{"formula": "VCo4Be3", "sg": "R-3m", "xc": "r²SCAN", "volume per atom [Å3/atom]": 9}
{"formula": "AgCuZnSnSe4", "sg": "I-4", "xc": "HSE06+D3", "volume per atom [Å3/atom]": 24}
{"formula": "Sc6NiTe2", "sg": "P-62m", "xc": "r²SCAN", "volume per atom [Å3/atom]": 22}
{"formula": "Mg2ZnTe3", "sg": "Cmc21", "xc": "HSE", "volume per atom [Å3/atom]": 32}
{"formula": "Mn3Ag", "sg": "Pm-3m", "xc": "r²SCAN", "volume per atom [Å3/atom]": 16}
{"formula": "Cu2MgSiSe2S2", "sg": "C2", "xc": "r2SCANh", "volume per atom [Å3/atom]": 20}
{"formula": "Ti3InO", "sg": "Pm-3m", "xc": "r²SCAN", "volume per atom [Å3/atom]": 15}
{"formula": "La2O(CN2)2", "sg": "C2/c", "xc": "HSE", "volume per atom [Å3/atom]": 14, "expt.": "volume = 13.86 Å³/atom (diffraction)"}
{"formula": "ZnGaAsTe", "sg": "R3m", "xc": "HSE06+D3", "volume per atom [Å3/atom]": 25}
{"formula": "CeCoGe2", "sg": "Cmcm", "xc": "r²SCAN", "volume per atom [Å3/atom]": 19}
{"formula": "Ti6GeC4As", "sg": "P-6m2", "xc": "r²SCAN", "volume per atom [Å3/atom]": 12}
{"formula": "TaV2C", "sg": "I4/mmm", "xc": "r²SCAN", "volume per atom [Å3/atom]": 13}
{"formula": "TaNb4C4", "sg": "I4/m", "xc": "r²SCAN", "volume per atom [Å3/atom]": 12}
{"formula": "In2Te2S", "sg": "Cc", "xc": "r2SCAN+rVV10", "volume per atom [Å3/atom]": 33}
{"formula": "La4Ir3Ge", "sg": "Pmm2", "xc": "r²SCAN", "volume per atom [Å3/atom]": 25}
{"formula": "CoGe2", "sg": "Cmce", "xc": "r²SCAN", "volume per atom [Å3/atom]": 14}